Y₂ZnIn (P4/mmm, No. 123), under uniaxial strain of +1.2% in the [001] direction
functional: HSE06
calculated E_gap: 0.00 eV

Y₃TiRu₄ (P4/mmm, No. 123)
functional: TM
average volume per atom: 18.0 Å3/atom

CoCuAl₂ (Fm3̄m, No. 225)
functional: WC
DOS within ~0.2 eV of EF: 0.520 states/eV per atom
⟨vF⟩: 5.502 10⁵ m/s

Zr4SnC2As (P-6m2)
functional: r2SCAN+SOC
E_form: -1.05 eV/atom

Al3NPAs (P3m1), +2% uniaxial strain along [1-100]
functional: r2SCAN
average volume per atom: 17.7 Å3/atom

LuGaAl₂Se₆ (R3m, No. 160)
functional: r2SCAN
E_form: -1.16 eV/atom

In3B2P3As2 (Imm2)
functional: MACE-MPA-0 (machine-learned potential)
shear modulus (VRH average): 25.13 GPa
E_Hill: 67.54 GPa
Poisson's ratio νH in the Hill approximation: 0.344
hardness (Vickers, empirical estimate): 3.795 GPa
longitudinal wave velocity of the polycrystalline aggregate: 4.676 km/s
speed of sound (shear waves, polycrystal): 2.282 km/s

BaFe₂Se₄ (I4/m, No. 87)
functional: PBEsol
remark: not the ground state
DOS within ~0.2 eV of EF: 0.731 states/eV per atom
spin polarization around the Fermi energy: -20.86 %
max. atomic spin moment ms: 0.573 μB
observed: ordered moment 2.09 μB (for Fe, 2 K, neutron powder diffraction)

Ag₂NiCu (P4/mmm, No. 123)
functional: HSE06
calculated E_gap: 0.00 eV

TaV₂N₃ (P4/mmm, No. 123)
functional: MACE-MPA-0 (machine-learned potential)
shear modulus (VRH average): 113.7 GPa
E_Hill: 296.8 GPa
elastic stiffness c11: 542.6 GPa
elastic stiffness c12: 137.1 GPa
elastic stiffness c13: 134.0 GPa
elastic stiffness c33: 410.2 GPa

VAuAl (P6₃/mmc, No. 194)
functional: PBEsol
remark: not the ground state
E_form: -0.23 eV/atom

TaPd₂Ni (P4/mmm, No. 123), biaxial ε∥ = -3.6%, (001) plane
functional: vdW-DF2
DOS within ~0.2 eV of EF: 1.867 states/eV per atom
⟨vF⟩: 1.468 10⁵ m/s
spin polarization around the Fermi energy: 19.71 %
max. atomic spin moment ms: 0.220 μB
strain energy Es: 32.70 meV/atom
mean biaxial stress (tension positive): -9.645 GPa